With DFT-PBEsol, we obtain for Ba4Mg4AsP3O2 [Amm2, orthorhombic] (ε_biax = -3% in the (010) plane) a mean biaxial stress (tension positive) of -4.523 GPa.
With SOGGA, we obtain for Al2B5N4P3 [R3m] (on the lattice of Al2B5N4As3) a calculated band gap of 0.00 eV.
With MACE-MPA-0 (machine-learned potential), we obtain for Cd4Mg6TeS3Se6 [Pm, monoclinic] a Hill shear modulus of 15.90 GPa, a VRH-averaged elastic modulus E of 42.65 GPa, a ν_VRH of 0.341, a longitudinal sound speed in the polycrystalline material of 4.135 km s⁻¹, a polycrystalline shear wave velocity of 2.030 km s⁻¹ and a Debye temperature from elastic wave velocities of 224.0 K.
With PBE0-1/3, we obtain for C4H7BrINTe2 [Cc, monoclinic] a calculated lowest direct bandgap of 4.052 eV.
With DFT-r2SCAN, we obtain for bismuth dioxide [C2/c, monoclinic] a volume per atom of 14.3 A^3/atom. Experiment gives it a volume of 13.98 Å³/atom (diffraction).
With HSE12s, we obtain for Au3Ag4 [I4/mmm, tetragonal] a volume per atom of 17.9 A^3/atom.
With DFT-r2SCAN, we obtain for Mg2AgAlSe4 [I-42m, tetragonal] (remark: without LO-TO splitting) a maximum zone-center phonon frequency (no LO-TO splitting) of 357 cm⁻¹.
Calculations on copper(I) oxide [Pn-3m, cubic] with DFT-r2SCAN yield a volume per atom of 12.8 A^3/atom. Experimentally, it has a volume of 12.96 Å³/atom (diffraction).